First-principles data

rock-salt strontium selenide; PET-OMAD-S (machine-learned potential); volume: 29.7 Å³/atom [experimental value: volume 30.23 Å³/atom (diffraction)]
Sc4O3Se2S (C2); LDA (remark: doubtful: it includes the strain energy of another functional's geometry); formation energy: -2.61 eV/atom
tetragonal Fe2As (P4/nmm), (100) surface, 3.7 Å film; r²SCAN+rVV10; magnetic moment: 1.91 μB/atom
TiMoN (P3m1), neutral Ti-on-Mo antisite, 27-atom cell; r²SCAN; mean outward shift of the defect site's first shell of neighbours: -0.037 Å; largest shift of a host atom: 0.038 Å
w-aluminum nitride(11-20) slab, thickness t = 6.3 Å; r²SCAN; ionization potential: 6.06 eV [experimental value: AlN (P63mc): ionisation energy 9.5 eV (air-exposed epitaxial film, unchanged after sputter and anneal, synchrotron ARUPS)]
CuAu-ordered In0.5Ga0.5P, neutral gallium on the phosphorus site (Ga_P), 32 atoms per supercell, pure elements as reference; GGA-PBE; formation energy: 2.16 eV
ordered Rb1.5K0.5HgO2 (Amm2, no. 38); MACE-MPA-0 (machine-learned potential); formation energy: -1.15 eV/atom
ordered BeSi0.5Ge0.5As2 (I-4, no. 82); GGA-PBE; longitudinal speed of sound in a polycrystal: 5.761 km/s; transverse speed of sound in a polycrystal: 3.525 km/s; elastic Debye temperature: 428.1 K
Ca2ZrRuO6 (I4/m); r²SCAN; magnetic moment: 0.20 μB/atom
ordered PbS0.6Te0.4(11-20) slab (R-3m, no. 166), thickness t = 6.5 Å; LDA; work function: 4.41 eV
ordered Ga1.5Al0.5O3 (R3, no. 146); PBEsol+D3; calculated widest gap near the Fermi level: 3.362 eV; calculated gap between filled and empty levels: 3.362 eV [experimental value: Ga1.5Al0.5O3 (alloy, monoclinic beta, C2/m): band gap 5.15 eV (film, XPS energy loss onset)]
C54 TiSi2 (Fddd), (100) surface, 9.5 Å film; GGA-PBEsol; mean distance to the nearest neighbour: 2.469 Å; distance between the film's outermost nuclei: 8.269 Å; shortest distance between two atoms: 2.410 Å
iron, (001) film, thickness ≈ 9 Å, Co substituted for the outermost Fe; GGA-PBEsol; calculated band gap: 0.00 eV
ruthenium(III) bromide (P63/mcm, no. 193); PBE+D3(BJ); density of states within about 0.4 eV of the Fermi level: 0.601 states/eV per atom
ordered AlSb0.5As0.5 (P-4m2, no. 115), substitutional tin impurity at the arsenic site (Sn_As), on 1 of 8 sublattice sites; AM05 (remark: doubtful: it includes the strain energy of another functional's geometry); substitution energy: 1.68 eV
AlIr2Si2 (P-3m1, no. 164), substitutional copper impurity at the iridium site (Cu_Ir), 25% Cu doping; r²SCAN; density of states within about 0.4 eV of the Fermi level: 0.261 states/eV per atom
ZrTiSe4 (P2/m), sheet, 2 layers; LDA; work function: 5.63 eV
BiSbTe3 (R3m, no. 160), sheet, 1-layer; GGA-PBEsol; electron affinity: 4.33 eV
NiPtTi2Si2(100) slab (Pmn21, no. 31), thickness t = 7.4 Å; r²SCAN+rVV10; work function: 4.65 eV
In2BAs3 (P3m1), (11-20) surface, 8.1 Å film; GGA-PBE; calculated band gap: 0.61 eV
2H-tungsten disulfide, substitutional chromium impurity at the tungsten site (Cr_W), on 1 of 8 sublattice sites; MACE-MPA-0 (machine-learned potential) (remark: doubtful: it includes the strain energy of another functional's geometry); substitution energy: 1.14 eV
CuAg2Ir6Co3 (Pm, no. 6); r²SCAN (remark: doubtful: it includes the strain energy of another functional's geometry); formation energy: 0.20 eV/atom
AlFeLa2O6 (R-3, no. 148), substitutional mercury impurity at the aluminum site (Hg_Al), on 1 of 4 sublattice sites; GGA-PBEsol; lattice constant a: 5.514 Å; lattice constant c: 13.28 Å; mean distance from the doped site to its 6 nearest neighbours: 2.211 Å; change in volume per atom: 2.247 %
TaNb (Cmmm), (010) surface, 13.9 Å film; r²SCAN; surface energy: 2.40 J/m2